Calculated properties

[GGA-PBEsol] AsLa₂Pt₂Sb in C2/m, monoclinic: formation energy per atom = -1.23 eV/atom
[MS-PBEl] Ag₃CuNi₂Sn₂ in Amm2, orthorhombic (remark: doubtful: it includes the strain energy of another functional's geometry): formation energy per atom = 0.04 eV/atom
[GGA-PBEsol] Ag₉Pt in P4/mmm, tetragonal: formation energy per atom = 0.00 eV/atom
[rSCAN] PdSn₂ in Fm3̄m, cubic: formation energy per atom = -0.33 eV/atom; vs experimental value: PdSn2 (I41/acd): formation enthalpy = -150 kJ/mol (at 300 K, by direct drop calorimetry)